Q: What does GGA-PBE give for the (1 0 0) surface plane of Fe3Co2Pt intermetallic (P2/m, No. 10) (6.3 Å thick film)?
A: The work function is 4.90 eV.

Q: What does GGA-PBE give for the (0 1 0) surface plane of titanium iridium silicide TiIrSi2 (P21/m, No. 11) (4.0 Å thick film)?
A: The work function is 4.98 eV.

Task: estimate the HSE result for a sheet of niobium tungsten molybdenum sulfide Nb2W2MoS10 (remark: doubtful).
Answer: work function 6.00 eV

Q: What does GGA-PBEsol give for the (010) surface of Fe3Co (Cmmm) (4.0 Å film)?
A: The work function is 3.88 eV.

Task: estimate the PBE+D3(BJ) result for a sheet of GeSSe (P3m1) (4 layers) (remark: doubtful).
Answer: work function 5.97 eV

Task: estimate the r²SCAN result for the (0 1 0) surface plane of sodium zinc germanide Na6ZnGe2 (C2/m, No. 12) (10.4 Å thick film) (remark: doubtful).
Answer: work function 3.12 eV

Task: estimate the GGA-PBE result for the (1 1 0) surface plane of MnCo2Pd intermetallic (P4mm, No. 99) (5.8 Å thick film).
Answer: work function 4.55 eV

Q: What does GGA-PBEsol give for the (10-11) surface of Sn4As3 (R-3m) (3.5 Å film)?
A: The work function is 4.42 eV.

Task: estimate the r²SCAN result for the (10-11) surface plane of Au4Cu intermetallic (R-3m, No. 166) (10.1 Å thick film).
Answer: work function 5.02 eV

Q: What does AM05 give for the (0001) surface plane of C40 tantalum digermanide (6.7 Å thick film)?
A: The work function is 4.19 eV.

Q: What does GGA-PBE give for the (001) surface of TiSe (Pnma) (9.4 Å film)?
A: The work function is 3.94 eV.

Q: What does GGA-PBE give for the (1 0 0) surface plane of lanthanum cobalt silicide LaCoSi (P4/nmm, No. 129) (8.1 Å thick film)?
A: The work function is 3.00 eV.
Experimentally, LaCoSi (P4/nmm) has a work function of 2.7 eV.

Task: estimate the GGA-PBEsol result for the (11-20) surface plane of NiCu intermetallic (P-6m2, No. 187) (7.4 Å thick film).
Answer: work function 4.67 eV

Q: What does GGA-PBE give for the (11-20) surface plane of NiHg2CdPb2 intermetallic (R-3m, No. 166) (4.6 Å thick film)?
A: The work function is 3.65 eV.

Q: What does GGA-PBEsol give for the (0 1 0) surface plane of titanium cobalt silicide TiCoSi4 (Amm2, No. 38) (6.9 Å thick film)?
A: The work function is 4.59 eV.

Task: estimate the r²SCAN result for a sheet of ordered W0.5Mo0.5Te2.
Answer: work function 4.51 eV

Q: What does LDA give for the (11-20) surface plane of titanium molybdenum carbide TiMoC2 (R-3m, No. 166) (4.5 Å thick film)?
A: The work function is 4.53 eV.

Q: What does vdW-DF-C09 give for the (0 0 1) surface plane of orthorhombic nickel monosilicide (Pnma, No. 62) (8.4 Å thick film)?
A: The work function is 4.39 eV.
Measurements on NiSi (Pnma) find a work function of 4.84 eV.

Task: estimate the GGA-PBE result for the (110) surface of Co2GaAl (P4/mmm) (8.1 Å film).
Answer: work function 4.85 eV

Q: What does r²SCAN give for the (0 0 1) surface plane of AgCu intermetallic (C2/m, No. 12) (17.2 Å thick film)?
A: The work function is 4.30 eV.

Q: What does GGA-PBE give for Cl_Te (site 2 of 6) in a sheet of BiSb3Te6 (1 of 12 replaced) (remark: doubtful)?
A: The work function is 4.41 eV.

Q: What does GGA-PBE give for the (010) surface of FeB4 (Pnnm) (10.5 Å film) (remark: doubtful)?
A: The work function is 5.78 eV.

Task: estimate the GGA-PBEsol result for the (0 0 1) surface plane of rock salt scandium nitride (Fm-3m, No. 225) (8.9 Å thick film).
Answer: work function 3.56 eV

Task: estimate the GGA-PBEsol result for the (0001) surface plane of rhodium silicide Rh3Si2 (P-3m1, No. 164) (10.1 Å thick film).
Answer: work function 4.64 eV